DFT results

Formula  Symmetry  System  Method  Volume [Å^3/atom]  lab value
Pt3S5Te  Cm, no. 8  uniaxial strain ε = +1.5% along [010]  HSE06+D3(BJ)  18.3  -
IrTi3  Cmcm, no. 63  -  PET-OMAD-S (machine-learned potential)  15.2  IrTi3 (Pm-3n): volume = 15.71 Å³/atom (diffraction)
TiNi2Si  Fm-3m  -  DFT (PBEsol)  11.7  -
SnO2  P3221  -  r2SCAN+D3(BJ)-ATM  16.0  SnO2 (P42/mnm): volume = 11.92 Å³/atom (diffraction)
Hf6PtAl2  P-62m  -3% biaxial strain in the (11-20) plane  SevenNet-0 (machine-learned potential)  20.1  -
Ag2NaTe2Tl  P-3m1, no. 164  -  DFT (PBEsol)  27.0  -
LaPdSi  P-6m2, no. 187  uniaxial strain ε = -1.2% along [1-100]  AM05  21.7  -
delta-AuSn  P63/mmc  +3% uniaxial strain along [1-100]  SevenNet-l3i5 (machine-learned potential)  24.0  unstrained AuSn (P63/mmc): volume = 22.35 Å³/atom (diffraction)